Simulation summary

Compound; Space group; System; Method; Volume per atom [Å^3/atom]; measured
LiCa3MgB3N6; R-3m, rhombohedral; (0001) in-plane biaxial strain of +1.2%; PBEsol; 12.0; -
Pt; Fm-3m; -; PBE; 15.6; volume = 15.08 Å³/atom (diffraction)